First-principles data

When PbTe (Fm-3m) is measured, the band gap is 0.3 eV (approximate). rock-salt PbTe [Fm-3m] was studied in HSE06, corrected for spin-orbit coupling, where its calculated band gap equals 0.22 eV.
In the lab, SiAs2 (Pbam) shows a formation enthalpy of -11.1 kJ/mol (298 K, direct synthesis drop calorimetry). pyrite-type silicon diarsenide was studied in vdW-DF3-opt2, where its formation energy per atom equals 0.03 eV atom⁻¹.
In the lab, La2Zr2O7 (Fd-3m) shows a volume of 14.35 Å³/atom (diffraction). La2Zr2O7 [Fd-3m] was studied in vdW-DF2, where its volume per atom equals 15.3 Å³ per atom.
Mn3Sn [P63/mmc] was studied in vdW-DF-cx, where its formation energy per atom equals 0.09 eV atom⁻¹.